Simulation summary

crystal  symmetry  system  method  volume [Å³/atom]  observed
Sn2STe  #6  -0.75% biaxial strain in the (010) plane  GGA-PBEsol  29  -
high quartz (SiO2)  -  +1% uniaxial strain along [11-20]  PET-OMAD-S (machine-learned potential)  14  unstrained SiO2 (P6222): volume 13.23 Å³/atom (diffraction)
KCuH3  #140  -  PBE+D3(BJ)  11  -
shandite (Ni3Pb2S2)  -  -1% biaxial strain in the (0001) plane  GGA-PBEsol  17  unstrained Ni3Pb2S2 (R-3m): volume 17.51 Å³/atom (diffraction)
SiZr3O8  #47  -  MACE-MPA-0 (machine-learned potential)  11  -
hcp Ni  P63/mmc  -  r²SCAN  11  Ni (Fm-3m): volume 10.94 Å³/atom (293 K, diffraction)
AgAlTe2  #166  -  PET-MAD-S 1.6 (machine-learned potential)  25  AgAlTe2 (I-42d): volume 29.31 Å³/atom (diffraction)
rock-salt TiC  -  -  r²SCAN  10  volume 10.13 Å³/atom (diffraction)
LaY3Mn4Si4  #99  -  GGA-PBE  19  -
TlAlPAs  #156  -  GGA-PBEsol  25  -
TaNbMo2Ir4Si4  #6  -0.8% biaxial strain in the (001) plane  PET-OMat-S (machine-learned potential)  15  -
hexagonal La2O3  #164  +1% uniaxial strain along [11-20]  GGA-PBEsol  16  unstrained La2O3 (Ia-3): volume 18.62 Å³/atom (diffraction)
Sn4S2SeTe  C2/m  -0.5% biaxial strain in the (100) plane  GGA-PBE  28  -
In5BN4P2  P3m1  -1% biaxial strain in the (0001) plane  SevenNet-0+D3(BJ) (machine-learned potential)  16  -
beta-BiPd  -  +1.6% biaxial strain in the (100) plane  SevenNet-l3i5 (machine-learned potential)  22  unstrained BiPd (Cmc21): volume 20.90 Å³/atom (diffraction)
InFeNP  Pmm2  -  PET-OMAD-S (machine-learned potential)  15  -